| crystal | symmetry | system | theory | remark | result | measured |
|---|---|---|---|---|---|---|
| Al₂Ga₂Sb₃As | Fmm2, #42 | - | PET-MAD-S 1.6 (machine-learned potential) | - | B0 54 GPa | - |
| Ge₄S₃Se₅(1 0 0) | C2, #5 | thickness t = 15.3 Å | PBE0@PBE | - | calculated Eg (direct) 2.988 eV | - |
| LiAlO2 | P41212 | - | PBE | - | atomic volume 10.7 Å^3/atom | volume = 10.52 Å³/atom (diffraction) |
| Pt₃Sr₂O₈ | R-3m, #166 | - | vdW-DF-cx | - | calculated energy band gap 0.52 eV | - |
| ZnHgCdTe₃ | Imm2, #44 | - | WC | - | electron effective mass m* 0.04 mₑ | - |
| Ga₂InAs₃ | P3m1, #156 | C substituting for As (site 5 of 6), substitution level 1/18 | r2SCAN | - | substitution energy 2.44 eV | - |
| SrSi2 | P4332 | Ge substituting for Si, 1 in 16 | r2SCAN | doubtful: it includes the strain energy of another functional's geometry | substitution energy -0.10 eV | - |
| CoO | - | slab cut parallel to the (001) plane, approx. thickness 12 Å, Mg instead of the outermost Co | PBEsol | - | nearest-neighbor distance averaged over all atoms 2.049 Å; thickness d from the bottommost to the topmost atom 10.51 Å; distance from a substituent to the closest unsubstituted atom of the slab 2.031 Å | - |